Hg<sub>2</sub>SnZn<sub>3</sub>S<sub>6</sub> [No. 1], -3.6% [100] uniaxial strain, lateral dimensions fixed; HSE06; calculated smallest direct gap: 1.946 eV; energy relative to the unstrained cell: 8.772 meV/atom; uniaxial stress, positive in tension: -3.355 GPa
ScAuS2 [R-3m]; HISS; calculated band gap: 2.39 eV
TiWSi4 [P4/nmm]; MACE-MPA-0 (machine-learned potential); formation energy: -0.38 eV per atom
C<sub>10</sub>H<sub>6</sub>Ga<sub>2</sub>F<sub>4</sub>N<sub>4</sub> [No. 12]; HISS; electron effective mass: 2.71 electron masses
Co<sub>2</sub>BaSi [No. 194]; r²SCAN; calculated band gap: 0.00 eV
AlFe [No. 221], +2% strain applied along the [110] axis; r²SCAN+SOC (remark: doubtful: the run may have ended in a false, metastable or unconverged electronic or spin state); density of states within about 0.2 eV of the Fermi level: 1.308 states/eV per atom; largest spin moment on one atom: 1.803 μB; largest orbital moment on one atom, in size: 0.069 μB; vs experimental value: unstrained AlFe (Pm-3m): ordered moment 0 μB (for Fe)
ordered Ga<sub>0.5</sub>Al<sub>0.5</sub>P<sub>0.5</sub>Sb<sub>0.5</sub> [No. 10]; PBEsol; lowest optical phonon at the zone centre (negative if imaginary): 13.75 cm⁻¹
GaAu<sub>4</sub>Ca<sub>2</sub>Ge<sub>3</sub> [No. 115], at the lattice parameters of Ba<sub>2</sub>Au<sub>4</sub>GaGe<sub>3</sub>; PBEsol; mean distance to the nearest neighbour: 2.762 Å; mean distance from the Ca site to its 16 nearest neighbours: 3.481 Å
Ga<sub>3</sub>Au<sub>4</sub>Sb<sub>3</sub> [No. 156]; PET-OMAD-S (machine-learned potential) (remark: without LO-TO splitting); highest zone-center phonon: 165 cm⁻¹
SnGa4Te7 [Pc]; HSE06 (remark: doubtful: it includes the strain energy of another functional's geometry); formation energy: -0.40 eV per atom
Mn2CoGe [P4/mmm], +3% biaxial strain in the (001) plane, other dimensions held; PBEsol (remark: doubtful); magnetocrystalline anisotropy (positive for an easy axis): 0.120 meV/atom; magnetocrystalline anisotropy per volume (positive for an easy axis): 1.565 MJ/m³
ZnAt<sub>2</sub> [No. 122]; PBEsol; bulk modulus: 10 GPa